DFT results

At the PBEsol level, K2Pd2CoS4 (Fmmm) (spins alternating (010) planes) shows a magnetic moment per atom of 0.00 μ_B/atom.
According to r²SCAN, tetragonal ordered Ta₄CoAl₀.₅Ga₀.₅ (P422) (-2% biaxial strain in the (001) plane) has a relative change in the (001) interplanar spacing of 1.253 %.
At the PET-OMAD-S (machine-learned potential) level, monoclinic Hg₃SnTe₃S (Cm) (remark: without LO-TO splitting) shows a highest optical phonon frequency at Γ of 181 1/cm.
At the r²SCAN level, trigonal Ba₂MgS₃ (P-3m1) shows a Debye temperature from elastic constants of 250.3 K.
At the rev-vdW-DF2 level, monoclinic C₂I₄O₂Pt₂ (C2/c) (remark: doubtful) shows a harmonic average of the effective mass of holes over crystal directions of 1.925 m_e.
At the HSE06 level, monoclinic In₃AsS₃ (P2₁/m) shows a heat of formation of -0.42 eV/atom.
At the optB88-vdW level, CoGa2 (P4/mmm) shows a cell volume per atom of 15.3 Å^3/atom.
At the PET-OMat-S+D3(BJ) (machine-learned potential) level, tetragonal AlGeTaO₆ (P4₂nm) (+3% uniaxial strain along [001]) shows a cell volume per atom of 10.3 Å^3/atom.
According to r²SCAN, RhNiAgIr3 (Amm2) has a D_calc of 16.44 g/cm3, an average nearest-neighbor distance of 2.562 Å, an a of 2.727 Å, a length of lattice vector b of 4.484 Å, a c of 13.98 Å and an average distance from the Ir site to its first coordination shell of 2.808 Å.
At the SevenNet-l3i5 (machine-learned potential) level, tetragonal Ti₄CrCN₄ (I4mm) shows an isotropic shear modulus μ (Hill approximation) of 120.1 GPa, a VRH Young's modulus of 312.9 GPa, an elastic stiffness coefficient c11 of 420.5 GPa, an elastic stiffness coefficient c12 of 179.7 GPa, an elastic stiffness coefficient c13 of 182.2 GPa and an elastic stiffness coefficient c33 of 447.6 GPa.
According to PET-OMat-S (machine-learned potential), Y3Cu2Au (P4/mmm) has a heat of formation of -0.46 eV/atom.
At the HISS level, cubic TmMg₃ (Pm-3m) (remark: doubtful: the run may have ended in a false, metastable or unconverged electronic or spin state) shows a near-Fermi-level density of states (DOS, window half-width ≈ 0.2 eV) of 2.079 states/eV per atom, a spin polarization around the Fermi energy of -72.57 % and a maximum atom-resolved spin moment of 1.349 μB.
According to HSE06+D3(BJ), AuCl3 (P21/c) (+1.5% shear strain between [001] and [010]) has an energy at which optical absorption first reaches 10 per micrometre of 2.816 eV, a reflectivity at 589 nm of 16.78 %, a n at 589 nm of 2.388, an imaginary refractive index (589 nm) of 0.000, a n at 193 nm of 0.914 and an imaginary refractive index (193 nm) of 0.224.
At the r2SCAN+SOC level, body-centered cubic tin (remark: doubtful: it includes the strain energy of another functional's geometry) shows an E − E(diamond structure) of 241.4 meV per atom.
According to PBEsol+DMFT, orthorhombic Co₅Ni₃ (Cmmm) has a largest lasting magnetic moment of any d shell in the paramagnetic regime of 1.008 μB, a max. d-shell μ_inst of 1.674 μB and a quasi-particle mass in units of the bare band mass of 2.564.
At the rev-vdW-DF2 level, trigonal selenium disulfide (P-3m1) shows a cell volume per atom of 21.0 Å^3/atom.
At the SCAN+rVV10 level, Sr2Bi2O7 (C2/m) shows a heat of formation of -1.69 eV/atom.
According to AM05, orthorhombic Fe₃PtNi₂ (Cmmm) (+3.6% shear strain between [001] and [100]) has a near-Fermi-level density of states (DOS, window half-width ≈ 0.2 eV) of 0.623 states/eV per atom, a spin polarization around the Fermi energy of -40.83 % and a maximum atom-resolved spin moment of 2.682 μB.
At the PET-MAD-S 1.6 (machine-learned potential) level, C54 titanium digermanide (+3% uniaxial strain along [010]) shows a cell volume per atom of 16.3 Å^3/atom. Measurements on unstrained TiGe2 (Fddd) find a volume of 15.97 Å³/atom (diffraction).
According to PBEsol, Cr3C2 (Pnma) (at 1.5 GPa) has a cell volume per atom of 8.5 Å^3/atom. In experiments on Cr3C2 (Pnma) at ambient pressure, the volume is 8.98 Å³/atom (diffraction).
At the HSE06 level, orthorhombic PbNb₆S₁₆ (Amm2) (at 4 GPa) shows a cell volume per atom of 21.2 Å^3/atom.
At the PBEsol level, trigonal CaInVF₆ (P312) shows a cell volume per atom of 17.3 Å^3/atom.
At the DD-RSH-CAM level, monoclinic tantala (C2/m) (-1.5% biaxial strain in the (010) plane) shows a calculated band gap of 6.21 eV. Experimentally, unstrained Ta2O5 (phase not stated) has a band gap of 3.9 eV.
At the HSE06 level, monoclinic Co₃PtPd₃Al (C2/c) shows a magnetic moment per atom of 0.84 μ_B/atom.